NbS2 [P-3m1]
functional: r2SCAN+rVV10
remark: without LO-TO splitting
top zone-centre optical mode: 401 cm^-1
observed: NbS2 (3-layer polytype, R3m): highest zone-centre phonon 450 cm⁻¹ (Raman spectroscopy)

AgAu2 [Immm], biaxial ε∥ = -1.5%, (001) plane
functional: DFT-LDA
remark: without LO-TO splitting
top zone-centre optical mode: 161 cm^-1

Mg2CdZnS4 [Pm]
functional: PET-OMat-S (machine-learned potential)
remark: without LO-TO splitting
top zone-centre optical mode: 343 cm^-1

zinc-blende SiGe, +1% axial strain in the [111] direction
functional: PET-OMAD-S (machine-learned potential)
remark: without LO-TO splitting
top zone-centre optical mode: 401 cm^-1
observed: Si0.5Ge0.5 (diamond-type random alloy, Fd-3m): highest zone-centre phonon 490 cm⁻¹ (film, 300 K, Raman scattering)

beta-LiAl [Fd-3m], +2% uniaxial strain along [001]
functional: DFT (PBE)
remark: without LO-TO splitting
top zone-centre optical mode: 359 cm^-1

SrAl2NbO6 [P4/mmm]
functional: MACE-MPA-0 (machine-learned potential)
remark: without LO-TO splitting
top zone-centre optical mode: 832 cm^-1

RhAl4 [I4/m]
functional: MACE-MPA-0 (machine-learned potential)
remark: without LO-TO splitting
top zone-centre optical mode: 332 cm^-1

zinc-blende GaN [F-43m]
functional: DFT (PBEsol)
remark: without LO-TO splitting
top zone-centre optical mode: 534 cm^-1
observed: highest zone-centre phonon 552 cm⁻¹

ZnO, biaxial ε∥ = -1.6%, (0001) plane
functional: Tersoff (force field)
remark: without LO-TO splitting
top zone-centre optical mode: 677 cm^-1
observed: ZnO (P63mc): highest zone-centre phonon 552 cm⁻¹ (the silent B1 mode, at 10 K, by inelastic neutron scattering, on a single crystal)

SiSn [Pmma]
functional: DFT (PBEsol)
remark: without LO-TO splitting
top zone-centre optical mode: 405 cm^-1

B2 CoAl [Pm-3m]
functional: WC
remark: without LO-TO splitting
top zone-centre optical mode: 339 cm^-1

cubic CsHgCl3 [Pm-3m], +1.5% uniaxial strain along [110]
functional: PBE+D3(BJ)
remark: without LO-TO splitting
top zone-centre optical mode: 221 cm^-1

TaNbC2 [P-3m1]
functional: r2SCAN meta-GGA
remark: without LO-TO splitting
top zone-centre optical mode: 620 cm^-1

SnPbSe2 [R-3m], biaxial ε∥ = -2.4%, (10-10) plane
functional: DFT (PBE)
remark: without LO-TO splitting
top zone-centre optical mode: 142 cm^-1

SnSi3 [P-4m2], keeping the GeSi3 lattice
functional: PET-OMAD-S (machine-learned potential)
remark: without LO-TO splitting
top zone-centre optical mode: 537 cm^-1

graphite (C) [P6_3/mmc], biaxial ε∥ = -2.4%, (0001) plane
functional: GFN1-xTB (tight binding)
remark: without LO-TO splitting
top zone-centre optical mode: 1663 cm^-1
observed: unstrained C (graphite, P63/mmc): highest zone-centre phonon 1588 cm⁻¹ (E1u infrared-active mode, infrared spectroscopy)